hexagonal lutetium manganite (space group P6_3cm, #185) / PBE0 / bulk modulus B: 177 GPa
Cs2W3O9(TeO3) (space group P6_3, #173) / r²SCAN+D4 / bulk modulus B: 60 GPa
rock-salt ytterbium monotelluride / r²SCAN+rVV10, Reuss's bound at 300 K / bulk modulus B: 43 GPa [lab value: bulk modulus = 46 GPa (powder, high-pressure X-ray diffraction)]
lanthanum hexaboride (space group Pm-3m, #221) / revPBE / bulk modulus B: 169 GPa [lab value: bulk modulus = 163.2 GPa (single crystal, 300 K, derived from measured elastic constants, sound velocity)]
tungsten / HSE06 / bulk modulus B: 336 GPa [lab value: bulk modulus = 311.5 GPa (273 K, adiabatic, from single-crystal elastic constants)]
AlB2-type titanium diboride (space group P6/mmm, #191) / vdW-DF2 / bulk modulus B: 232 GPa [lab value: bulk modulus = 260 GPa (powder, high-pressure X-ray diffraction)]
sodium manganese trifluoride (space group Pnma, #62) / vdW-DF-cx / bulk modulus B: 61 GPa
NaCrSi2O6 pyroxene / PBE / bulk modulus B: 118 GPa [lab value: bulk modulus = 127.5 GPa (single crystal, single-crystal X-ray P-V data to 9.28 GPa)]
rock-salt zirconium mononitride / LAK / bulk modulus B: 250 GPa [lab value: bulk modulus = 248 GPa]
zircon gadolinium vanadate / optB86b-vdW / bulk modulus B: 129 GPa [lab value: bulk modulus = 114.6 GPa (powder, ultrasonic measurements)]
hexagonal chromium monohydride / SCAN / bulk modulus B: 96 GPa [lab value: bulk modulus = 248 GPa (298 K, DAC XRD compression)]
zinc-blende InSb (space group F-43m) / rVV10 / bulk modulus B: 37 GPa [lab value: bulk modulus = 45.6 GPa (zincblende, ultrasonic)]
A15-type V3Ge / PBEsol, Reuss's bound at 300 K, on the crystal relaxed again in that / bulk modulus B: 195 GPa [lab value: bulk modulus = 169.2 GPa (298 K, adiabatic)]
CsH2PO4 (space group P21/m) / PBE+D3, Reuss's bound, as under hydrostatic pressure / bulk modulus B: 22 GPa
Na3Li(SO4)2·6H2O (space group R3c, #161) / PBE0 / bulk modulus B: 31 GPa
B1 hafnium monocarbide / revPBE / bulk modulus B: 227 GPa [lab value: bulk modulus = 241 GPa (298 K)]